{"compound": "Be4Te3Se", "space_group": "I-42m", "method": "DFT (r2SCAN)", "cell volume per atom [Å^3/atom]": 21.2}
{"compound": "MgPd3P2", "space_group": "#12", "method": "HSE06 with spin-orbit coupling", "spin–orbit lowering of the HSE06 gap Eg [eV]": 0.00}
{"compound": "Ba3SrSb2O9", "space_group": "#2", "method": "diffusion Monte Carlo on cohesion (with LDA's fixed nodes)", "diffusion Monte Carlo cohesive energy [eV atom⁻¹]": 5.13}
{"compound": "IrGa3", "space_group": "#136", "system": "compare: mixture", "method": "RPBE", "volume V from the Hammer–Hansen–Nørskov functional (RPBE) [Å^3/atom]": 18.55, "E_form (GGA-RPBE) [eV atom⁻¹]": -0.341, "measured": "formation enthalpy = -165 kJ/mol (298 K, direct synthesis calorimetry)"}
{"compound": "ordered Mg0.25Zn0.75S", "space_group": "#215", "method": "the RPA on the volume (on r²SCAN's orbitals)", "V_RPA [Å^3/atom]": 20.48}
{"compound": "β-Ge3N4", "space_group": "P63/m", "method": "DFT (r2SCAN)", "formation energy per atom [eV atom⁻¹]": -0.16, "measured": "Ge3N4 (phase not stated): formation enthalpy = -63 kJ/mol"}
{"compound": "half-Heusler CePtBi", "method": "DFT (r2SCAN)", "maximum local magnetic moment [μ_B]": 0.93, "saturation magnetization [T]": 0.00, "E(lowest non-FM order) − E(FM) [meV per magnetic atom]": -1}
{"compound": "pyrite-type SiN2", "method": "DFT (r2SCAN)", "cell volume per atom [Å^3/atom]": 7.3}
{"compound": "Mn3Co4Ge", "space_group": "#139", "method": "DFT (r2SCAN)", "modulus of elasticity in shear [GPa]": 116, "Young's modulus [GPa]": 293}
{"compound": "RbCuO", "space_group": "#139", "method": "DFT (r2SCAN)", "formation energy per atom [eV atom⁻¹]": -1.06}
{"compound": "Cu2MnSiTe4", "space_group": "#121", "method": "r²SCAN+DMFT at 600 K with a fixed double counting", "percentage of magnetic-ion-derived states at the poorer edge of the DMFT gap Eg, reported as 0 if Eg is zero or set by a wide band [%]": 7, "mean long-time local moment on manganese in dynamical mean-field theory [μ_B]": 4.49}
{"compound": "RhZn7", "space_group": "Fm-3m", "method": "DFT (r2SCAN)", "remark": "the crystal is unstable", "energy to release solid Zn [eV per Zn atom]": -0.21}
{"compound": "Rb2Mg3H8", "space_group": "#166", "method": "DFT (r2SCAN)", "density [g/cm³]": 2.05, "energy relative to the most stable decomposition products [meV/atom]": 51, "cohesive energy [eV atom⁻¹]": 2.22}
{"compound": "Zn2SnSe4", "space_group": "#121", "method": "DFT (r2SCAN)", "formation energy per atom [eV atom⁻¹]": -0.65}
{"compound": "BaMg4Au", "space_group": "#51", "method": "DFT (r2SCAN)", "cell volume per atom [Å^3/atom]": 27.1}
{"compound": "ScCdIn2", "space_group": "#123", "method": "r²SCAN+rVV10", "magnetic moment [μB per atom]": 0.00}